DFT results

We ran r²SCAN on CuGe2 (C2/m) and found that its volume per atom is 16.5 Å³ per atom. We ran HSE06 on Ag2 Si1 Te4 Zn1 (No. 82) and found that its volume per atom is 30.1 Å³ per atom. We ran PET-OMat-S+D3(BJ) (machine-learned potential) on Bi2 Sb1 Te3 (No. 164) (-1.5% strain applied along the [0001] axis) and found that its volume per atom is 32.9 Å³ per atom. When Cl1 O1 Sb1 (No. 129) is calculated with r²SCAN, the volume per atom is 18.2 Å³ per atom. As measured, Cl1 O1 Sb1 (P21/c) has a volume of 22.66 Å³/atom (diffraction). When InB3N4 (Cm) is calculated with PBEsol, the volume per atom is 10.2 Å³ per atom. When Re1 Ta4 Te10 (No. 8) is calculated with r2SCAN+rVV10, the volume per atom is 26.8 Å³ per atom. When WPt2Se4STe (Cm) is calculated with PBEsol, the volume per atom is 20.5 Å³ per atom. We ran r²SCAN on Y₂Ru₂O₇ pyrochlore (biaxially strained by -1% in the (001) plane) and found that its volume per atom is 11.8 Å³ per atom. We ran r²SCAN on Au1 Cu2 Ge1 Te4 (No. 40) and found that its volume per atom is 27.5 Å³ per atom. We ran MS2 on PbHfS3 (Pm-3m) and found that its volume per atom is 24.0 Å³ per atom. As measured, PbHfS3 (Pnma) has a volume of 23.40 Å³/atom (diffraction). We ran rVV10 on Nb1 S2 (No. 166) (-2% strain applied along the [11-20] axis) and found that its volume per atom is 20.2 Å³ per atom. We ran PBEsol on Fe1 Hf1 Ni1 Si2 (No. 119) and found that its volume per atom is 13.1 Å³ per atom.